{"formula": "hexagonal La₃ZnAl₃Si₂", "sg": "No. 189", "xc": "DFT (PBEsol)", "volume [Å³ per atom]": 21.7}
{"formula": "monoclinic TaNb₃B₃C", "sg": "No. 8", "xc": "N12", "formation energy [eV per atom]": -0.72}
{"formula": "trigonal Ge₃S₂Se₃Te", "sg": "No. 156", "xc": "rVV10", "remark": "without LO-TO splitting", "highest zone-center phonon frequency [cm⁻¹]": 325}
{"formula": "trigonal Sr₃Li₂Mg₂P₄", "sg": "No. 164", "xc": "r2SCAN meta-GGA", "hole mass (harmonic mean over directions) [m_e]": 0.436}
{"formula": "monoclinic Sr₂SiO₄", "sg": "No. 11", "xc": "MS-B86bl", "volume [Å³ per atom]": 15.6}
{"formula": "orthorhombic NbVB₂", "sg": "No. 38", "xc": "DFT (PBEsol)", "density of states within about 0.2 eV of the Fermi level [states/eV per atom]": 0.292, "mean Fermi velocity [10⁵ m/s]": 4.348, "shear modulus (Hill average) [GPa]": 217.1, "Young's modulus (Hill average) [GPa]": 517.0, "Drude plasma energy (mean over directions) [eV]": 4.270, "resistivity times mean free path, ρλ (mean over directions) [10⁻¹⁶ Ω m²]": 13.53}
{"formula": "tetragonal Ag₂AuTlTiS₄", "sg": "No. 111", "xc": "vdW-DF-cx", "volume [Å³ per atom]": 24.7}
{"formula": "orthorhombic HgZn₂SeTe₂", "sg": "No. 44", "xc": "HISS", "mean electron effective mass [electron masses]": 0.10}
{"formula": "orthorhombic Hf₂CrN", "sg": "No. 71", "xc": "HSE06 hybrid DFT", "remark": "doubtful: it relaxed to a cell whose proportions differ from the given one's by over 8%; without LO-TO splitting", "highest zone-center phonon frequency [cm⁻¹]": 704}
{"formula": "monoclinic Cu₂HgPbSSe₃", "sg": "No. 8", "xc": "PET-MAD-S 1.6 (machine-learned potential)", "remark": "without LO-TO splitting", "highest zone-center phonon frequency [cm⁻¹]": 275}
{"formula": "tetragonal Sc₂Se", "sg": "No. 139", "case": "at the lattice parameters of Sc₂Te", "xc": "DFT-LDA", "calculated band gap [eV]": 0.00}
{"formula": "SnC", "sg": "P42/mnm", "xc": "DFT (PBEsol)", "volume [Å³ per atom]": 16.6}
{"formula": "rhombohedral HgZn₃SeTe₃", "sg": "No. 160", "case": "at the lattice parameters of HgZn₃STe₃", "xc": "HSE06 hybrid DFT", "calculated band gap [eV]": 0.76}
{"formula": "monoclinic SnGeSeTe", "sg": "No. 11", "case": "[010] axis strained uniaxially by +2%", "xc": "r2SCAN+rVV10", "remark": "without LO-TO splitting", "highest zone-center phonon frequency [cm⁻¹]": 202}
{"formula": "trigonal LiInS₂", "sg": "No. 164", "xc": "SevenNet-0 (machine-learned potential)", "remark": "without LO-TO splitting", "highest zone-center phonon frequency [cm⁻¹]": 266, "experiment": "LiInS2 (Pna21): highest zone-centre phonon = 400.4 cm⁻¹ (single crystal, polarized infrared reflectivity fit)"}
{"formula": "rhombohedral Ti₃C₂", "sg": "No. 166", "xc": "DFT (PBEsol)", "formation energy [eV per atom]": -0.81}
{"formula": "SrCdBiF", "sg": "P4/nmm", "case": "+2% uniaxial strain along [110], other dimensions held", "xc": "r2SCAN+D3(BJ)-ATM", "calculated band gap [eV]": 0.82}
{"formula": "orthorhombic OsPt₅", "sg": "No. 65", "xc": "HSE06 hybrid DFT", "volume [Å³ per atom]": 14.9}
{"formula": "cubic BaSr₃O₄", "sg": "No. 221", "xc": "AM05", "mean electronic relative permittivity": 3.944, "long-wavelength refractive index (mean over directions)": 1.986, "birefringence (extraordinary less ordinary index)": 0.000}
{"formula": "tetragonal BaSr₃Sn₄O₁₂", "sg": "No. 123", "xc": "r2SCAN meta-GGA", "remark": "without LO-TO splitting", "highest zone-center phonon frequency [cm⁻¹]": 787}
{"formula": "monoclinic Cs₂BrClF₄", "sg": "No. 10", "xc": "DFT-LDA", "formation energy [eV per atom]": -1.99}
{"formula": "Hf2CN4", "sg": "P-3m1", "xc": "DFT (PBEsol)", "calculated smallest direct gap [eV]": 2.699}
{"formula": "tetragonal TaMnRu₂", "sg": "No. 123", "xc": "HSE06 hybrid DFT", "formation energy [eV per atom]": -0.48}
{"formula": "monoclinic In₂AlGaP₂Sb₂", "sg": "No. 8", "case": "ε_biax = -2.4% in the (010) plane", "xc": "PET-MAD-S 1.6 (machine-learned potential)", "remark": "without LO-TO splitting", "highest zone-center phonon frequency [cm⁻¹]": 371}
{"formula": "Co7In", "sg": "Fm-3m", "xc": "PBEsol+DMFT", "calculated band gap [eV]": 0.00}
{"formula": "cubic ZrNi₃B", "sg": "No. 221", "xc": "DFT (PBEsol)", "density of states within about 0.2 eV of the Fermi level [states/eV per atom]": 0.932}
{"formula": "Ga5PSb4", "sg": "R3m", "xc": "PET-OMat-S (machine-learned potential)", "elastic constant C44 [GPa]": 26.44, "Poisson's ratio (Hill average)": 0.244, "Vickers hardness (empirical estimate) [GPa]": 4.452, "longitudinal speed of sound in a polycrystal [km/s]": 4.128, "transverse speed of sound in a polycrystal [km/s]": 2.401, "elastic Debye temperature [K]": 260.8}
{"formula": "Zr2MoPt", "sg": "Fm-3m", "xc": "HSE06 hybrid DFT", "density of states within about 0.2 eV of the Fermi level [states/eV per atom]": 0.330, "mean Fermi velocity [10⁵ m/s]": 4.675, "shear modulus (Hill average) [GPa]": 84.84, "Young's modulus (Hill average) [GPa]": 220.1, "elastic constant C11 [GPa]": 324.4, "elastic constant C12 [GPa]": 108.8}
{"formula": "Mo2CoB2", "sg": "Immm", "case": "+1% biaxial strain in the (001) plane, other dimensions held", "xc": "HISS", "calculated band gap [eV]": 0.00}
{"formula": "rhombohedral In₃Al₄P₄As₃", "sg": "No. 160", "xc": "PET-OMat-S (machine-learned potential)", "remark": "without LO-TO splitting", "highest zone-center phonon frequency [cm⁻¹]": 425}
{"formula": "tetragonal Ir₄Pd₂InGa₅", "sg": "No. 139", "xc": "SCAN", "remark": "doubtful: it includes the strain energy of another functional's geometry", "energy of mixing from Ir2PdGa3 and Ir2PdIn3 in the P4/mmm structure [meV/atom]": 35.39}
{"formula": "cubic Zn₂Si", "sg": "No. 225", "xc": "r2SCAN meta-GGA", "volume [Å³ per atom]": 16.6}